Calculated properties

GFN1-xTB (tight binding) run on ordered Ga0.75Al0.25P0.5As0.5 [Pm] finished: mean atomic volume = 23 A^3/atom
SevenNet-l3i5 (machine-learned potential) run on L12 TiPd3 [Pm-3m] finished: mean atomic volume = 15 A^3/atom; vs experiment: volume = 13.94 Å³/atom (diffraction)
GGA-PBE run on L12 Pd3Au, biaxially strained by +1% in the (110) plane finished: mean atomic volume = 16 A^3/atom
GFN1-xTB (tight binding) run on NbW2MoS8 [Pmm2], biaxially strained by +2% in the (010) plane finished: mean atomic volume = 18 A^3/atom
DFT-LDA run on CoAl4 [C2/m], at 10 GPa finished: mean atomic volume = 13 A^3/atom
GGA-PBEsol run on Lu4Ti3O12 [R-3], 16 GPa finished: mean atomic volume = 10 A^3/atom
GGA-PBE run on Sc5Al2N7 [R-3m], [0001] axis strained uniaxially by -1% finished: mean atomic volume = 11 A^3/atom
EAM (force field) run on Ag2CuAl2 [R3m] finished: mean atomic volume = 16 A^3/atom
PET-OMat-S (machine-learned potential) run on ordered GaAl0.5In0.5O3 [R3], biaxially strained by -3% in the (0001) plane finished: mean atomic volume = 10 A^3/atom
GGA-PBEsol run on FePt3 [P4/mmm] finished: mean atomic volume = 14 A^3/atom; vs experiment: FePt3 (Pm-3m): volume = 14.42 Å³/atom (diffraction)
MACE-MPA-0 (machine-learned potential) run on RhCo [R-3m], [0001] axis strained uniaxially by -0.8% finished: mean atomic volume = 13 A^3/atom
PBE+U run on Y3NiO6 [Cmc2_1] finished: mean atomic volume = 13 A^3/atom
PBE+D3(BJ) run on MoPtS4 [P-6m2] finished: mean atomic volume = 18 A^3/atom
MACE-MPA-0 (machine-learned potential) run on ordered Cs0.5Rb0.5AlBr0.5Cl2.5 [Imm2] (remark: doubtful: it relaxed to a cell whose proportions differ from the given one's by over 8%) finished: mean atomic volume = 34 A^3/atom
SevenNet-0 (machine-learned potential) run on Ga5As3Sb2 [R3m], +1% biaxial strain in the (0001) plane finished: mean atomic volume = 26 A^3/atom
CHGNet 0.3.0 (machine-learned potential) run on Fe2NO5 [I4_1/amd] finished: mean atomic volume = 11 A^3/atom
SCAN run on AlSb (aluminum antimonide) finished: mean atomic volume = 29 A^3/atom; vs experiment: volume = 28.86 Å³/atom (diffraction)
PET-OMat-S (machine-learned potential) run on RuSi (ruthenium monosilicide) [Fm-3m] finished: mean atomic volume = 15 A^3/atom
EAM (force field) run on TiCoCu2 [P4mm], at 1.5 GPa (remark: doubtful: it relaxed to a cell whose proportions differ from the given one's by over 8%) finished: mean atomic volume = 13 A^3/atom
GGA-PBE run on MgHgZnTe3 [P3m1] finished: mean atomic volume = 34 A^3/atom
GGA-PBE run on BaZrAu4Al4 [P4mm] finished: mean atomic volume = 21 A^3/atom
GGA-PBE run on ordered Hf0.5Zr0.5O2 [Pmmn], biaxially strained by +0.8% in the (001) plane finished: mean atomic volume = 12 A^3/atom
GGA-PBEsol run on SrNiOTe [Cmcm] finished: mean atomic volume = 21 A^3/atom
GFN1-xTB (tight binding) run on SnSi5C6 [P3m1], biaxially strained by -1.2% in the (10-10) plane finished: mean atomic volume = 11 A^3/atom